Computed values

Ba2SF2 [P-3m1]; PBEsol; bulk elastic modulus: 54 GPa
SnSi$_4$Ge$_2$C [Pm, no. 6]; PBEsol (remark: without LO-TO splitting); top zone-centre optical mode: 748 1/cm
MnNi$_3$Ga$_2$ [P-3m1, no. 164], biaxially strained by +1.5% in the (0001) plane; HSE06; theoretical energy gap: 0.0 eV
CsRbLi$_2$Br$_4$ [Amm2, no. 38]; HSE06; theoretical energy gap: 5.5 eV
Cs$_2$Pb$_2$BrCl$_5$ [Cm, no. 8]; HSE06; maximum zone-centre vibrational frequency of the computational cell: 217.9 1/cm; enthalpy of mixing ΔH$_{mix}$ from the Cmcm end members CsPbBr$_3$ and CsPbCl$_3$: 0.166 meV/atom
RuPb$_4$P$_4$ [P1, no. 1]; BLYP; enthalpy of formation: 0.0 eV/atom
SrRu$_2$Si$_2$ [I4/mmm, no. 139]; OFR2; density of states within about 0.2 eV of the Fermi energy: 0.418 states/eV per atom
MoCo$_2$B$_4$ [Immm, no. 71]; r²SCAN; a-axis length: 3.013 Å; b-axis lattice constant: 3.045 Å; cell length c: 12.37 Å; mass density: 7.526 g cm⁻³; mean NN distance: 1.926 Å [expt.: a = 3.013, b = 3.072, c = 12.524 Å (single crystal, 293 K, single-crystal X-ray diffraction, on the paper's own axes)]
InB$_3$N$_4$ [Cm, no. 8]; OFR2 (remark: doubtful); hole effective mass m$_h$* harmonically averaged over directions: 0.602 mₑ
tau-MnAl [P4/mmm]; BEEF-vdW; lowest zone-centre optic mode frequency (negative when imaginary): 283.3 1/cm
PdSe2Br6 [P-1], at 4 GPa; r2SCAN+D3(BJ); a-axis length: 3.928 Å; b-axis lattice constant: 7.271 Å; cell length c: 8.558 Å; mass density: 5.371 g cm⁻³; mean NN distance: 2.362 Å; distance from palladium to the closest atom in its first coordination shell: 2.399 Å
RbZnGaBr$_6$ [P312, no. 149]; HSE06; bulk elastic modulus: 16 GPa